Computed values

Crystal	Space group	System	Theory	Remark	Result	experiment
Mg3Zr2	R-3m	+3% biaxial strain in the (0001) plane, other dimensions held	rVV10	-	computed band gap E_g 0.00 eV	-
GaAl6As5Bi2	R3m	-	DFT-PBEsol	-	computed band gap E_g 0.00 eV	-
IrRu3	P6_3/mmc, #194	-	OFR2	-	volume per atom 13.6 Å3/atom	-
Sc2C	Pnnm, #58	-	DFT-PBEsol	-	average DOS within approximately ±0.2 eV of the Fermi level 1.119 states/eV per atom; direction-averaged ω_p 1.583 eV; direction-averaged ρλ 25.52 10⁻¹⁶ Ω m²; energy relative to the R-3m phase 80.40 meV atom⁻¹	-
AlRh6Mo	P4/mmm, #123	-	PET-OMAD-S (machine-learned potential)	-	c44 185.6 GPa; Poisson's ratio (Voigt–Reuss–Hill average) 0.263; longitudinal sound speed in the polycrystalline material 6.252 km s⁻¹; polycrystalline transverse sound velocity 3.545 km s⁻¹; elastic-constant Debye temperature T_D 491.7 K	-
GaBNP	P3m1	-1.2% biaxial strain in the (0001) plane	PET-OMat-S (machine-learned potential)	-	elastic strain energy 4.254 meV atom⁻¹; half-trace of the in-plane stress tensor (compression negative) -4.819 GPa	-
TaTi3Ge2	P-3m1, #164	-	DFT-PBEsol	-	ΔH_f -0.57 eV atom⁻¹	-
3R-MoSe2	-	-	PBE0	-	computed band gap E_g 2.07 eV	MoSe2 (3-layer polytype, R3m): optical gap = 1.4 eV (nanostructure, 2 layers, 4 K, photoluminescence)
HgLi4P2	R-3m, #166	-	GAM	-	hole conductivity effective mass (directional harmonic mean) 0.694 m₀	-
AgZn2CoMg2	C2/m, #12	-	hybrid DFT (HSE06)	without LO-TO splitting	highest Γ-point phonon frequency 294 1/cm	-
B1 ZrN	-	-1.6% biaxial strain in the (111) plane	AM05	-	average DOS within approximately ±0.2 eV of the Fermi level 0.315 states/eV per atom; ⟨v_F⟩ 10.28 10⁵ m/s; half-trace of the in-plane stress tensor (compression negative) -7.162 GPa	-
HfTi2Si6	C222	-	PET-OMat-S (machine-learned potential)	-	bulk modulus B_0 135 GPa	-
SnIn2S	I-42d, #122	-1.5% biaxial strain in the (001) plane	PET-OMat-S (machine-learned potential)	-	softest optical mode frequency at q = 0 (negative if unstable) 31.79 1/cm	-
HfRb2Br4I2	C2/m, #12	on the lattice of Rb2TiBr4I2	hybrid DFT (HSE06)	-	computed band gap E_g 3.87 eV	-
HgZnCuBS4	I-4, #82	-	MACE-MPA-0 (machine-learned potential)	-	softest optical mode frequency at q = 0 (negative if unstable) 43.25 1/cm	-
AlRhCa	P-62m, #189	-	DFT (r2SCAN)	-	average DOS within approximately ±0.2 eV of the Fermi level 0.425 states/eV per atom	-
GeSbTe3	P2_1/m, #11	-	r2SCAN+rVV10	-	volume per atom 30.3 Å3/atom	-
GaAl2MoSc2	C2/m, #12	-	DFT-PBEsol	-	bulk modulus B_0 113 GPa	-
HfVWSi6	Fmm2	-	DFT-PBEsol	-	average DOS within approximately ±0.2 eV of the Fermi level 0.254 states/eV per atom; G_H 136.7 GPa; Hill Young's modulus E_H 327.4 GPa; Poisson's ratio (Voigt–Reuss–Hill average) 0.197; longitudinal sound speed in the polycrystalline material 6.851 km s⁻¹; polycrystalline transverse sound velocity 4.208 km s⁻¹	-
VPt	P4/mmm	+1% uniaxial strain along [001]	hybrid DFT (HSE06)	-	computed band gap E_g 0.00 eV	-
SnCr2	I4/mmm, #139	-	DFT (LDA)	-	volume per atom 13.5 Å3/atom	-
ScInGa2N4	I-4	-	optB88-vdW	-	volume per atom 13.5 Å3/atom	-
ZrAgCu	P-6m2	-	DFT (r2SCAN)	-	ρ(300 K) 32.6 μΩ cm	-
Ca2BN2I	R-3m	-	DFT-PBEsol	-	ΔH_f -1.41 eV atom⁻¹	-